Calculated properties

At the HSE06 level, GaAlMg5Ca in C2/c shows a calculated E_gap of 0.00 eV.
At the PBEsol level, Mg4Te3S in Amm2 shows a mean atomic volume of 31.5 Å^3/atom.
At the PET-OMat-S (machine-learned potential) level, TiW2Mo4Al in R-3m (R-3m order with 50% unlike pairs) shows an elastic tensor component C44 of 55.06 GPa, a Γ-point frequency of the computational cell's topmost phonon branch of 312.5 cm⁻¹, an E − E(R-3m order, 100% unlike pairs) of 13.58 meV per atom, a polycrystalline Poisson's ratio ν (Hill average) of 0.362, an aggregate compressional wave velocity VP of 5.285 km s⁻¹ and a transverse sound velocity vt of the polycrystalline aggregate of 2.457 km s⁻¹.
According to r2SCAN, Ni4Pd4Fe in I4/mmm (+3% biaxial strain in (110), no Poisson relaxation) has a net spin moment of 0.86 Bohr magnetons per atom.
According to HSE06, TaAg2Al5 in I4/mmm has a lowest q = 0 optical phonon frequency ν_opt (minus sign if imaginary) of 81.87 cm⁻¹.
According to r2SCAN, CdAg3 in P63/mmc (-1.5% biaxial strain in the (0001) plane) has a mean atomic volume of 17.7 Å^3/atom.
At the PBEsol level, NbTiLaO6 in P-31c shows a modulus of rigidity (Hill average) of 53.99 GPa, a Young's modulus E in the Hill approximation of 144.2 GPa, an elastic tensor component C11 of 273.5 GPa, an elastic tensor component C12 of 139.8 GPa and an elastic tensor component C13 of 96.82 GPa.
According to LDA, K3ClBr2 in P-3m1 has an elastic tensor component C33 of 28.99 GPa, an elastic tensor component C44 of 18.47 GPa, a polycrystalline Poisson's ratio ν (Hill average) of 0.301, an aggregate compressional wave velocity VP of 3.585 km s⁻¹, a transverse sound velocity vt of the polycrystalline aggregate of 1.912 km s⁻¹ and a Debye temperature from elastic constants of 202.6 K.
According to rVV10, NbCr4Al3 in P4/mmm has a density of states within about 0.2 eV of the Fermi energy of 0.675 states/eV per atom, a near-EF spin polarization of -8.11 %, a modulus of rigidity (Hill average) of 86.88 GPa, a Young's modulus E in the Hill approximation of 215.9 GPa, an elastic tensor component C11 of 233.8 GPa and an elastic tensor component C12 of 106.8 GPa.
According to LDA, tetragonal TiSrO3 ((001)-plane biaxial strain: -3%) has a ΔE vs. the undeformed cell of 24.27 meV per atom and an average in-plane stress (tensile positive) of -11.55 GPa.
At the rev-vdW-DF2 level, AsO2 in Pmna (pressure: 6 GPa) shows a calculated E_gap of 0.00 eV.
In experiments on unstrained PbSb2O6 (P-31m), the band gap is 3.54 eV (powder, UV-vis diffuse reflectance). According to r2SCAN, PbSb2O6 in P-31m (-4.5% biaxial strain in the (0001) plane, other dimensions held) has a calculated E_gap of 2.88 eV.